Calculated properties

| formula | space group | system | functional | result | expt. |
|---|---|---|---|---|---|
| tetragonal AlCdInTe4 | I-4 | - | DFT-PBEsol | volume 32.9 Å³/atom | - |
| cubic GeRu2Si | Fm-3m | - | rev-vdW-DF2 | formation energy -0.28 eV/atom | - |
| tetragonal Co2Fe5Ni2Pt | P4/mmm | at 6 GPa | DFT-PBE | volume 11.7 Å³/atom | - |
| monoclinic Br4Sn | P2_1/c | - | r²SCAN+D3(BJ) | lattice constant a 10.29 Å; lattice constant b 6.943 Å; lattice constant c 10.40 Å; density 4.005 g/cm³; mean distance to the nearest neighbour 2.455 Å; β of the conventional cell 102.0 ° | a = 10.59, b = 7.1, c = 10.66 Å (diffraction, on the paper's own axes), density 3.7 g/cm³ (298 K) |
| tetragonal Pb2SSe | P4/nmm | +1.5% shear strain between [100] and [001] | rVV10 | lowest optical phonon at the zone centre (negative if imaginary) 14.79 cm⁻¹ | - |
| hexagonal Si2W | - | -4.5% biaxial strain in the (0001) plane, other dimensions held | DFT-PBE | lowest optical phonon at the zone centre (negative if imaginary) 158.8 cm⁻¹ | - |
| orthorhombic NbSi4Ti | Amm2 | - | revTPSS | computed band gap 0.00 eV | - |
| 2H-GaP | - | - | WC | hole mass (harmonic mean over directions) 0.229 m_e | GaP (F-43m): hole mass 0.6 m_e (single value) |
| CoNiSi2 | Pmc21 | at 6 GPa | DFT (LDA) | density of states within about 0.2 eV of the Fermi level 0.337 states/eV per atom | - |
| monoclinic F7Fe4O | Pc | - | PBE+U | formation energy -2.45 eV/atom | - |
| hexagonal Co6Ge3Si3Zr | P-6m2 | +1.6% uniaxial strain along [1-100], other dimensions held | LAK | density of states within about 0.4 eV of the Fermi level 0.508 states/eV per atom | - |
| monoclinic MoO8V3 | C2/m | - | DFT-r2SCAN | volume 10.2 Å³/atom | - |
| wurtzite CdTe | P63mc | - | Stillinger-Weber (force field) | volume 34.0 Å³/atom | CdTe (F-43m): volume 34.01 Å³/atom (diffraction) |
| trigonal Hf2S2SeTe | P3m1 | +2.4% biaxial strain in the (0001) plane, other dimensions held | PBE+D3(BJ) | mean distance to the nearest neighbour 2.631 Å; shortest distance from Se to its first shell of neighbours 2.694 Å; longest distance from Se to its first shell of neighbours 2.698 Å | - |
| hexagonal LaZn2 | P6/mmm | - | PW91 | computed band gap 0.00 eV | - |
| orthorhombic AlCoCuW | Pmm2 | - | SCAN | density of states within about 0.2 eV of the Fermi level 0.497 states/eV per atom; mean Fermi velocity 4.073 10⁵ m/s | - |